Computed values

## LiNi2MnO4 [P1]
PBE+U results
maximum local magnetic moment: 3.52 μ_B
saturation magnetization: 0.61 T
lowest energy among non-FM spin configurations, referenced to FM: -32 meV per magnetic atom

## tetragonal RbCrF₄ [No. 127]
r2SCAN+rVV10 results
maximum local magnetic moment: 2.35 μ_B
saturation magnetization: 0.00 T
lowest energy among non-FM spin configurations, referenced to FM: -12 meV per magnetic atom

## orthorhombic GdAlB₄ [No. 65]
r2SCAN meta-GGA results
maximum local magnetic moment: 6.96 μ_B
saturation magnetization: 0.00 T
magnitude of the spin polarisation of the Fermi-level density of states: 0.0 %
lowest energy among non-FM spin configurations, referenced to FM: -12 meV per magnetic atom

## monoclinic nickel trifluoride (NiF₃) [No. 14]
r2SCAN+U results
maximum local magnetic moment: 1.05 μ_B
saturation magnetization: 0.26 T
lowest energy among non-FM spin configurations, referenced to FM: 20 meV per magnetic atom

## Rb2BaCrI6 [P-1]
r2SCAN+rVV10 results
remark: the magnetic order is undecided
maximum local magnetic moment: 3.70 μ_B
saturation magnetization: 0.00 T
lowest energy among non-FM spin configurations, referenced to FM: 0.0 meV per magnetic atom

## Sr2MnInO5 [Ima2]
r2SCAN meta-GGA results
maximum local magnetic moment: 3.08 μ_B
saturation magnetization: 0.00 T
lowest energy among non-FM spin configurations, referenced to FM: -90 meV per magnetic atom

## tetragonal LiCu₃O₃ [No. 123]
r2SCAN meta-GGA results
maximum local magnetic moment: 0.52 μ_B
saturation magnetization: 0.00 T
magnitude of the spin polarisation of the Fermi-level density of states: 0.0 %
lowest energy among non-FM spin configurations, referenced to FM: -90 meV per magnetic atom

## triclinic Li₅Fe₃O₈ [No. 1]
r2SCAN+U results
maximum local magnetic moment: 3.81 μ_B
saturation magnetization: 0.00 T
lowest energy among non-FM spin configurations, referenced to FM: -19 meV per magnetic atom

## rhombohedral Mn₂Mo₃O₈ [No. 160]
r2SCAN+U+rVV10 results
maximum local magnetic moment: 4.17 μ_B
saturation magnetization: 0.00 T
lowest energy among non-FM spin configurations, referenced to FM: -23 meV per magnetic atom
experimental value: Mn2Mo3O8 (P63mc): ordered moment = 4.2 μB (for Mn, 2 K, neutron powder diffraction)

## NaLaNbMoO6 [P21]
r2SCAN meta-GGA results
maximum local magnetic moment: 1.43 μ_B
saturation magnetization: 0.00 T
lowest energy among non-FM spin configurations, referenced to FM: -80 meV per magnetic atom

## triclinic LaBiIrO₆ [No. 2]
r2SCAN meta-GGA results
maximum local magnetic moment: 0.79 μ_B
saturation magnetization: 0.00 T
lowest energy among non-FM spin configurations, referenced to FM: -182.8 meV per magnetic atom

## tetragonal UFe₂Si₂ [No. 139]
DFT (PBE) results
maximum local magnetic moment: 1.33 μ_B
saturation magnetization: 0.00 T
magnitude of the spin polarisation of the Fermi-level density of states: 0.0 %
lowest energy among non-FM spin configurations, referenced to FM: -13 meV per magnetic atom